samaria [C2/m, #12] by GGA-PBEsol (remark: 4f levels left out) => calculated min. direct gap 3.86 eV [experiment: Sm2O3 (B-form, C2/m): optical gap = 5.04 eV (film, 298 K, UV absorption edge)]
LaNiO<sub>2</sub> [P4/mmm, #123] by LAK => E<sub>form</sub> -2.49 eV/atom
HoRh<sub>2</sub> [Fd-3m, #227] by PET-OMat (a learned potential that was trained on PBE), at its own relaxed structure and not DFT's => mean atomic volume 17.7 A^3/atom [experiment: volume = 17.06 Å³/atom (diffraction)]
defect chalcopyrite ZnGa2S4 [I-4] by optB86b-vdW => calculated min. direct gap 2.28 eV
Nowotny–Juza lithium zinc nitride by BEEF-vdW => a-axis length 4.951 Å [experiment: a = 4.877 Å (C1_b, ordered)]
Rb(H<sub>2</sub>SeO<sub>3</sub>)(HSeO<sub>3</sub>) [P2<sub>1</sub>2<sub>1</sub>2<sub>1</sub>, #19] by r2SCAN+D4 => a-axis length 5.902 Å, unit-cell parameter b 6.183 Å, length of lattice vector c 17.728 Å [experiment: a = 5.919, b = 6.252, c = 17.951 Å (diffraction, on the paper's own axes)]
PbVO<sub>2</sub>(SeO<sub>3</sub>)F [Pbca, #61] by GGA-PBEsol => mean atomic volume 14.3 A^3/atom [experiment: volume = 14.46 Å³/atom (293 K, diffraction)]
antifluorite magnesium germanide [Fm-3m, #225] by revTPSS => shear modulus of a randomly oriented polycrystal 44.9 GPa, polycrystalline Young's modulus E 105 GPa, effective isotropic Poisson ratio 0.172, second-order elastic constant C<sub>11</sub> 114 GPa, second-order elastic constant C<sub>12</sub> 23.0 GPa, second-order elastic constant C<sub>13</sub> 23.0 GPa [experiment: shear modulus = 46.8 GPa (Voigt average from measured stiffnesses), C11 = 117.9 GPa, C12 = 23 GPa]
C16 Zr2Ni [I4/mcm] by BLYP => E<sub>form</sub> -0.36 eV/atom [experiment: formation enthalpy = -93.61 kJ/mol (298 K, direct synthesis calorimetry)]
Nb2SnC MAX phase [P63/mmc] by PBEsol, Reuss's bound at 300 K, on the crystal relaxed again in that => bulk elastic modulus 171 GPa [experiment: bulk modulus = 180 GPa (MAX phase)]
rock-salt strontium telluride [Fm-3m, #225] by r2SCAN meta-GGA => mean atomic volume 37.7 A^3/atom
CaMg2Bi2 [P-3m1] by BEEF-vdW => calculated band gap 0.47 eV
wolframite-type magnesium molybdate by PBE0 => static k value 14.7 [experiment: MgMoO4 (C2/m): static permittivity = 7.07 (ceramic, microwave frequency)]
ReSi [P213] by r2SCAN+rVV10, corrected for spin-orbit coupling => E<sub>form</sub> -0.26 eV/atom [experiment: formation enthalpy = -10.2 kcal/mol (cubic)]
LuNiSi<sub>3</sub> [Cmmm, #65] by rVV10 => E<sub>form</sub> -0.54 eV/atom
tolbachite (copper(II) chloride) by HSE06+D3 => calculated min. direct gap 2.89 eV